compound	space group	case	functional	remark	result	experiment
wurtzite-derived ZnSiN2	-	under 10 GPa	r²SCAN	-	conduction-band effective mass 0.36 m_0	-
Cr2OTeBr2	Pmm2	-	PBE	-	D(E) averaged from about 0.2 eV below to about 0.2 eV above E_F 0.551 states/eV per atom; spin polarisation in the vicinity of the Fermi level 89.41 %; maximum local spin moment 3.349 μ_B	-
gamma-Si3N4	Fd-3m	+2.4% biaxial strain in the (001) plane	PBE	-	hole effective mass (harmonic mean over directions) 0.772 m_0	-
RbCoZn3F9	P1	-	PBE+U	-	length of lattice vector a 7.310 Å; b 7.310 Å; cell parameter along the c axis 11.31 Å	-
ordered GaTe0.5Se0.5	R3m	(0001)-plane biaxial strain: -1%	r²SCAN	-	theoretical E_g 0.74 eV	GaTe0.5Se0.5 (alloy, monoclinic, C2/m): band gap 1.8 eV (nanostructure, photoluminescence)
brookite TiO2	Pbca	-	HSE03	-	theoretical smallest direct gap 3.507 eV	band gap 3.0 eV (brookite)
K2ZnZrSe4	F-43m	-	SevenNet-0 (machine-learned potential)	-	cell volume per atom 43.7 A^3/atom	-
ScNbSiGe	Pmc21	lattice fixed to that of ScVSiGe	PBEsol	-	theoretical E_g 0.00 eV	-
CsNSe	Amm2	-	LDA	without LO-TO splitting	maximum zone-center phonon frequency (no LO-TO splitting) 844 1/cm	-
ordered Ta0.2Nb0.8N	P-6m2	+1.5% equibiaxial strain in (0001), other strain components zero	PBEsol	-	D(E) averaged from about 0.2 eV below to about 0.2 eV above E_F 0.112 states/eV per atom; strain energy 11.81 meV atom⁻¹; average in-plane stress (tensile positive) 11.71 GPa	-
HfZr2SiO8	Cm	-	r²SCAN	-	D_calc 5.595 g/cm3; mean NN distance 1.916 Å; length of lattice vector a 10.95 Å; b 3.922 Å; cell parameter along the c axis 7.648 Å; lattice parameter β (conventional cell) 110.8 °	-
ordered Sn0.25Si0.75	P3m1	+1.6% [11-20] uniaxial strain	LDA	without LO-TO splitting	maximum zone-center phonon frequency (no LO-TO splitting) 460 1/cm	-